SnPbSi2Ge4 (Pm) / LDA / theoretical band-gap energy: 0.0 eV
ordered Ge0.25Si0.75O2 (Immm), (010) biaxial strain, ε = +1.5% / r2SCAN / softest optical mode frequency at q = 0 (negative if unstable): 223.2 cm-1
ordered Sn0.5Si0.5C (P3m1) / PBEsol / softest optical mode frequency at q = 0 (negative if unstable): 81.95 cm-1 / average electronic part of the relative permittivity: 8.371 / long-wavelength index of refraction (isotropic average): 2.893
Zr5SiN8 (I-4) / PBE / atomic volume: 14 Å³/atom
L21 Ru2FeSn, (001) biaxial strain, ε = +2.4% / WC / mean density of states in a window of roughly ±0.2 eV centred on EF: 0.649 states/eV per atom / average electron speed at the Fermi level: 3.409 10⁵ m/s / near-EF spin polarization: 55.02 % / maximum spin magnetic moment on a single atom: 3.183 μB; vs experiment: Ru2FeSn (Fm-3m): ordered moment 3.16 μB (for Fe, at 15 K, by neutron diffraction, on a powder)
β-MnO2 / optB86b-vdW (remark: not the ground state; doubtful: it includes the strain energy of another functional's geometry) / E_form: -1.9 eV atom⁻¹; vs experiment: formation enthalpy -520.03 kJ/mol, or -1.7966 eV/atom (pyrolusite, 298 K)
ordered In0.5Ga0.25Al0.25N (I-4) / WC / theoretical band-gap energy: 1.1 eV
ordered AlIn0.5Ga0.5S3 (P-6m2) / MACE-MPA-0 (machine-learned potential) / Voigt–Reuss–Hill shear modulus: 18.60 GPa / Young's modulus (Voigt–Reuss–Hill average): 51.79 GPa / elastic tensor component C11: 116.4 GPa / elastic tensor component C12: 106.9 GPa / elastic tensor component C13: 36.82 GPa / elastic tensor component C33: 134.6 GPa
AuCu2 (I4/mmm) / MACE-MPA-0 (machine-learned potential) / atomic volume: 14 Å³/atom
ZrNbF6 (Fm-3m) / MACE-MPA-0 (machine-learned potential) / polycrystalline Poisson's ratio ν (Hill average): 0.371
B4N3P (P-6m2) / PBE+D3(BJ) / E_form: -0.3 eV atom⁻¹
ordered PbZr0.5Hf0.5O3 (R3m), +1.6% axial strain in the [0001] direction / PW91 / theoretical band-gap energy: 3.1 eV